Simulation summary

compound & space group & system & expt. & functional & remark & result \\
\hline
MgCdZnO3 (magnesium cadmium zinc oxide) & P2_1 & -1.5% biaxial strain in the (001) plane & - & r2SCAN meta-GGA & - & strain energy 3.121 meV per atom; half-trace of the in-plane stress tensor (compression negative) -2.439 GPa \\
RbFePBr & Cc & +1% uniaxial strain along [001] & - & DFT (PBEsol) & doubtful & volume 26.5 Å^3/atom \\
Ga3TeS2 & - & sheet, +1.5% uniaxial strain in its plane, at right angles to a shortest lattice vector & - & DFT (PBE) & - & strain energy 1.344 meV per atom; uniaxial stress (tension positive) 0.977 N/m \\
simple cubic Sn & - & - & - & r2SCAN meta-GGA & doubtful & mean density of states in a window of roughly ±0.4 eV centred on E_F 0.523 states/eV per atom \\
Hf2ZrGeO8 & Amm2 & - & - & DFT (PBEsol) & doubtful & harmonic mean of the directional hole effective masses 1.663 mₑ \\
TiSiC2 & R3m & +1.5% biaxial strain in the (0001) plane & - & DFT (PBEsol) & without LO-TO splitting & highest-frequency Γ mode without LO–TO splitting 742 cm^-1 \\
GeSn5N8 & Pm & - & - & PET-OMAD-S+D3(BJ) (machine-learned potential) & - & formation enthalpy 0.08 eV per atom \\
In2PI & R-3m & at 4.5 GPa & - & PET-OMat-S (machine-learned potential) & - & volume 25.7 Å^3/atom \\
Co2HfSi2 & I4/mmm & - & - & LDA (VWN) & - & mean density of states in a window of roughly ±0.2 eV centred on E_F 0.508 states/eV per atom \\
2H-Si & - & +0.5% uniaxial strain along [1-100] & - & DFT (PBEsol) & - & minimum optical phonon frequency ω_min at the Γ point (imaginary modes negative) 94.24 cm^-1 \\
BiIn3O6 (bismuth indium oxide) & R3 & +2.4% biaxial strain in the (11-20) plane & - & DFT (PBE) & - & volume 14.5 Å^3/atom \\
Sr2HfSnO6 (strontium hafnium tin oxide) & P4/mmm & - & - & DFT (PBE) & - & volume 14.0 Å^3/atom \\
Ca2FeO3Cl & - & sheet & - & DFT (PBE) & - & electron work function 4.80 eV \\
AlGaB2N4 & Amm2 & -1% uniaxial strain along [001] & - & DFT-LDA & doubtful & CBM effective mass 0.66 mₑ \\
PdNi6In5 intermetallic & Imm2 & -1% biaxial strain in the (001) plane & - & DFT (PBEsol) & - & cell parameter a 5.061 Å; length of lattice vector b 8.548 Å; lattice parameter c 8.960 Å; density ρ 8.849 g/cm3; mean nearest-neighbour (NN) spacing 2.531 Å; shortest Ni–neighbor distance in the first coordination shell 2.491 Å \\
RbCu3S2 (rubidium copper sulfide) & C2/m & on the lattice of KCu3S2 & - & DFT (PBE) & - & calculated direct gap E_g,dir 0.662 eV \\
L12 FeNi3 & - & +2% biaxial strain in the (001) plane & unstrained FeNi3 (Cu3Au type, Pm-3m): saturation moment per atom 1.2 μB (0 K, ordered state) & DFT (PBE) & - & total magnetic moment per atom 1.19 Bohr magnetons per atom \\
SnO2 (tin oxide) & - & sheet & - & r2SCAN meta-GGA & - & minimum optical phonon frequency ω_min at the Γ point (imaginary modes negative) 412.9 cm^-1 \\
YInSc5N7 (yttrium indium scandium nitride) & Cm & -2% biaxial strain in the (001) plane & - & DFT (PBE) & - & volume 11.9 Å^3/atom \\
Zn4SSeTe2 & Pm & at 1.5 GPa & - & DFT-LDA & - & volume 23.4 Å^3/atom \\
In2Al2BAs5 & Cm & -2% biaxial strain in the (001) plane & - & DFT (PBEsol) & - & cell parameter a 20.43 Å; length of lattice vector b 3.886 Å; lattice parameter c 5.790 Å; density ρ 5.017 g/cm3; mean nearest-neighbour (NN) spacing 2.330 Å; shortest As–neighbor distance in the first coordination shell 2.071 Å \\
CrTaN2 (chromium tantalum nitride) & R-3m & - & - & DFT (PBEsol) & - & density ρ 11.47 g/cm3; mean nearest-neighbour (NN) spacing 2.094 Å; cell parameter a 3.055 Å; lattice parameter c 14.02 Å; Ta-site bond length averaged over the 6 nearest neighbours 2.163 Å \\
Pb2SnTiO6 (lead tin titanium oxide) & Amm2 & - & - & SevenNet-0 (machine-learned potential) & - & incompressibility 64 GPa \\
Pt8Ge3Si5 & Pm & +1% biaxial strain in the (001) plane & - & DFT (PBEsol) & - & mean density of states in a window of roughly ±0.4 eV centred on E_F 0.254 states/eV per atom; strain energy 2.430 meV per atom; half-trace of the in-plane stress tensor (compression negative) 2.474 GPa \\
Nb5Cu4Si4 & I4/m & -0.5% biaxial strain in the (001) plane & - & MACE-MPA-0 (machine-learned potential) & - & strain energy 0.674 meV per atom; half-trace of the in-plane stress tensor (compression negative) -1.507 GPa \\
NiAl intermetallic & R-3m & started as C2/m & NiAl (Pm-3m): bulk modulus 158 GPa & DFT (PBE) & - & incompressibility 142 GPa \\
Al4P2AsSb & P-42m & - & - & GFN1-xTB (tight binding) & - & volume 22.2 Å^3/atom \\
CuS (copper sulfide) & P4_2/mmc & - & - & PBEsol+D3 & - & calculated energy band gap 0.00 eV \\
MoSeTe & P-6m2 & - & - & r2SCAN+D3(BJ) & - & calculated energy band gap 0.54 eV \\
rock salt NbC & - & - & - & DFT-LDA & - & mean density of states in a window of roughly ±0.2 eV centred on E_F 0.357 states/eV per atom; mean Fermi velocity ⟨v_F⟩ 8.243 10⁵ m/s \\
SiGe & R-3m & -1.5% biaxial strain in the (11-20) plane & Si0.5Ge0.5 (diamond-type random alloy, Fd-3m): highest zone-centre phonon 490 cm⁻¹ (film, 300 K, Raman scattering) & DFT (PBEsol) & without LO-TO splitting & highest-frequency Γ mode without LO–TO splitting 484 cm^-1 \\
ZrIr6Ge3Si3 & P-6m2 & - & - & r2SCAN meta-GGA & - & formation enthalpy -0.36 eV per atom \\